{"formula": "MgAg5", "sg": "R32", "xc": "DFT-PBEsol", "minimum optical phonon frequency ω_min at the Γ point (imaginary modes negative) [cm^-1]": 77.55}
{"formula": "TiGe", "sg": "Pnma", "case": "on the lattice of ZrGe", "xc": "DFT-PBEsol", "electronic density of states near the Fermi level (within about 0.2 eV) [states/eV per atom]": 0.444}
{"formula": "Ga2InAg3Pd3Pt3", "sg": "Cmm2", "xc": "DFT-PBEsol", "calculated energy gap [eV]": 0.00}
{"formula": "ZrVN2", "sg": "P-6", "xc": "optB86b-vdW", "atomic volume [Å^3/atom]": 11.1}
{"formula": "Co4SnGe7", "sg": "P-43m", "xc": "SevenNet-0 (machine-learned potential)", "polycrystalline shear wave velocity [km/s]": 1.250, "elastic-constant Debye temperature TD [K]": 168.8}
{"formula": "Si6Ge5C", "sg": "P31m", "xc": "DFT-HSE06", "highest Γ-point phonon frequency of the simulation cell [cm^-1]": 696.8, "ΔE_mix vs. P63mc SiC and P63mc SiGe [meV per atom]": 121.8}
{"formula": "AlInN2", "sg": "Pmn21", "case": "uniaxial [010] strain of +1.6%, laterally clamped", "experiment": "Al0.5In0.5N (alloy, wurtzite, P63mc): optical gap = 2.56 eV (film, sputtered on sapphire, degenerate n-type 10^20-10^21 cm-3, Burstein-Moss shifted)", "xc": "HLE16", "calculated minimum direct energy gap [eV]": 1.665}
{"formula": "HfN", "sg": "P63/mmc", "case": "same cell size and shape as NbN", "xc": "SCAN", "electronic density of states near the Fermi level (within about 0.2 eV) [states/eV per atom]": 0.304, "mean Fermi speed [10⁵ m/s]": 5.523}
{"formula": "Mg2STe", "sg": "R3m", "xc": "DFT-HSE06", "calculated energy gap [eV]": 2.33}
{"formula": "Cd2CaCs2Te4", "sg": "C2/m", "xc": "DFT-PBEsol", "minimum optical phonon frequency ω_min at the Γ point (imaginary modes negative) [cm^-1]": 39.33, "average electronic part of the relative permittivity": 6.212, "static refractive index n(0) averaged over directions": 2.492}
{"formula": "Al2In3PAs4", "sg": "R3m", "xc": "PET-MAD-S 1.6 (machine-learned potential)", "remark": "without LO-TO splitting", "maximum zone-center phonon frequency (no LO-TO splitting) [cm^-1]": 373}
{"formula": "SnZrHfS6", "sg": "R3", "case": "at 2 GPa", "xc": "rVV10", "calculated energy gap [eV]": 0.15}
{"formula": "Zn5S4Te", "sg": "R3m", "case": "at 3 GPa", "xc": "DFT-HSE06", "atomic volume [Å^3/atom]": 20.8}
{"formula": "NiIr4", "sg": "R-3m", "xc": "DFT-r2SCAN", "D_calc [g/cm^3]": 20.25, "mean NN distance [Å]": 2.621, "lattice parameter a [Å]": 2.699, "lattice parameter c [Å]": 32.28, "avg. NN distance at the Ni site (12 neighbors) [Å]": 2.634}
{"formula": "TlGa3Al2N6", "sg": "P3m1", "xc": "HISS", "electron effective mass [mₑ]": 0.35}
{"formula": "GaPtHfLi", "sg": "F-43m", "xc": "DFT-HSE06", "atomic volume [Å^3/atom]": 15.3}
{"formula": "L10 CuPd", "experiment": "CuPd (Pm-3m): band gap = 0 eV (metallic, no gap)", "xc": "HISS+SOC", "calculated energy gap [eV]": 0.00}
{"formula": "NiO2", "sg": "P63mc", "xc": "optB86b-vdW+U", "calculated energy gap [eV]": 1.19}
{"formula": "PtCa4", "sg": "P2/m", "xc": "DFT-PBEsol", "remark": "without LO-TO splitting", "maximum zone-center phonon frequency (no LO-TO splitting) [cm^-1]": 212}
{"formula": "Zn2CdSeTe2", "sg": "Imm2", "xc": "OFR2", "calculated energy gap [eV]": 1.09}
{"formula": "Y2O2Te", "sg": "I4/mmm", "case": "+0.8% uniaxial strain along [100]", "xc": "GLLB-SC", "calculated energy gap [eV]": 2.19}
{"formula": "Ga2Bi2STe5", "sg": "R3m", "xc": "DFT-HSE06", "remark": "doubtful: it includes the strain energy of another functional's geometry", "E_f [eV atom⁻¹]": -0.21}
{"formula": "Pd2LaMg2", "sg": "Fmmm", "xc": "DFT-HSE06", "electronic density of states near the Fermi level (within about 0.4 eV) [states/eV per atom]": 0.428}
{"formula": "MoSi5Ge6", "sg": "P3m1", "xc": "DFT-PBEsol", "calculated energy gap [eV]": 0.00}
{"formula": "Li4PoTe", "sg": "P4/mmm", "xc": "optPBE-vdW", "ΔE_mix vs. Fm-3m Li2Po and Fm-3m Li2Te [meV per atom]": 1.783}
{"formula": "Nb4Si3GeS4", "sg": "I-42m", "xc": "rVV10", "calculated energy gap [eV]": 0.00}
{"formula": "PoTeCl2", "sg": "C2/m", "xc": "r2SCAN+D3(BJ)", "electron effective mass [mₑ]": 0.21}
{"formula": "Sr2CuO4", "sg": "I4/mmm", "xc": "PBEsol+D3(BJ)", "E_f [eV atom⁻¹]": -1.99}
{"formula": "cubic CsCdCl3", "sg": "Pm-3m", "case": "+4.5% biaxial strain in the (001) plane", "xc": "DFT-r2SCAN", "remark": "without LO-TO splitting", "maximum zone-center phonon frequency (no LO-TO splitting) [cm^-1]": 270}
{"formula": "CaClI", "sg": "C2/m", "case": "at 2 GPa", "xc": "HSE06+D3", "calculated minimum direct energy gap [eV]": 5.197}
{"formula": "In3BP3Sb", "sg": "P3m1", "xc": "DFT-r2SCAN", "atomic volume [Å^3/atom]": 24.3}
{"formula": "Si2CN4", "sg": "Aea2", "case": "[100] axis strained uniaxially by -1.2%", "xc": "DFT-r2SCAN", "atomic volume [Å^3/atom]": 13.1}